(11-20) Sn5SeTe4 surface (R-3m), film 6.6 angstroms in thickness by DFT (PBEsol) -> E_surf 0.5 J/m²
Ca3PbF8 (Pm-3m), neutral F vacancy, 24-atom cell, from the pure elements by SevenNet-0 (machine-learned potential) -> formation energy 5.2 eV
HgZnF4, (100) film, about 10 Å thick ({110} on the underlying tetragonal axes), with H for the outermost F by DFT-LDA -> out-of-plane distance between the outermost atoms 8.929 angstrom, distance from a substituted site to the nearest host atom in the film 1.803 angstrom
zinc sulfide, thin (10-10)-oriented layer, approximately 10 Å thick by HSE06@PBE -> EA 3.5 eV
HfCoSi (F-43m), tantalum-for-hafnium substitution, substituted fraction x = 1/8 by DFT (PBEsol) -> substitutional energy -0.1 eV
ZrTi2GeO8 (Pm), neutral missing oxygen atom (site 7 of 8), 24 atoms per supercell, pure elements as reference by DFT (PBEsol) -> formation energy 6.1 eV
Cs2KAgF6 (Fm-3m) by DFT (PBEsol) (remark: doubtful: the average over energy may be far from the value at the Fermi level itself, and can even change the other way) -> DOS near E_F (about ±0.4 eV) 0.551 states/eV per atom
(11-20) K4ZnAs2 surface (R-3m), film 8.5 angstroms in thickness by r2SCAN meta-GGA -> E_vac − E_VBM 2.9 eV
SnPtSe2S2, sheet by DFT (PBEsol) -> E_vac − E_VBM 5.9 eV
(110) CoPt2Ni surface (Pmmm), film 8.6 angstroms in thickness by DFT (PBEsol) -> DOS near E_F (about ±0.2 eV) 1.215 states/eV per atom, spin polarization near E_F -55.24 %, highest spin moment of any atom 1.954 μ_B
Ga2AlSbAs2 (P3m1) by PET-OMAD-S (machine-learned potential) -> volume 25 Å³/atom
TiSiN2O (Cc) by MACE-MPA-0+D3(BJ) (machine-learned potential) (remark: doubtful: it relaxed to a cell whose proportions differ from the given one's by over 8%) -> bulk modulus K 106 GPa
CrTaC2 (R-3m) by MACE-MPA-0 (machine-learned potential) -> volume 10 Å³/atom
1T-hafnium diselenide (P-3m1), two-dimensional (2D) nanosheet, 3 ML by PBE+D3(BJ) -> theoretical VBM–CBM gap 0.4 eV [measured: bulk HfSe2 (P-3m1): band gap 1.1 eV]
(100) MgAg3 surface (I4/mmm), film 6.1 angstroms in thickness by PW91 (remark: doubtful: it includes the strain energy of another functional's geometry) -> E_surf 0.9 J/m²
Ta3CrSe8, sheet by DFT (PBE) -> work function φ 4.7 eV
hcp Co (P63/mmc) by MEAM (force field) -> volume 11 Å³/atom [measured: volume 11.08 Å³/atom (diffraction)]
Pt2Pd6SiGe7 (Cm) by DFT (PBEsol) -> DOS near E_F (about ±0.4 eV) 0.279 states/eV per atom, excess enthalpy over a mechanical mixture of Cmc21 PtPd3Si4 and Cmc21 PtPd3Ge4 2.190 meV/atom
nadorite (PbSbO2Cl), (100) face, film 8.5 angstroms in thickness by r2SCAN+rVV10 -> theoretical VBM–CBM gap 1.6 eV
TaNbP2 (Imm2), neutral antisite niobium on the tantalum sublattice, -2% biaxial strain in the (001) plane ({001} in the parent tetragonal cell), 36-atom supercell, referenced to the pure elements by PET-OMat-S+D3(BJ) (machine-learned potential) -> formation energy -0.1 eV
TiV4Si3 (I4/mcm), (101) surface, 10.6 Å film by r2SCAN meta-GGA (remark: doubtful: it includes the strain energy of another functional's geometry) -> E_surf 2.2 J/m²
HfZrTiN3 (Fmm2) by DFT (PBEsol) -> a-axis lattice constant 4.435 angstrom, lattice parameter b 4.447 angstrom, c 13.32 angstrom, calculated density 9.091 g/cm^3, average distance from each atom to its closest neighbor 2.170 angstrom, average bond length from Hf to its 6 closest atoms 2.214 angstrom
NbAs2 (C2/m), (100) surface, 8.1 Å film by revPBE -> theoretical VBM–CBM gap 0.0 eV [measured: bulk NbAs2 (C2/m): band gap 0 eV (a metal, no gap)]
(100) TiBrCl surface (P4/nmm), film 9.2 angstroms in thickness by HSE06 hybrid DFT -> theoretical VBM–CBM gap 2.6 eV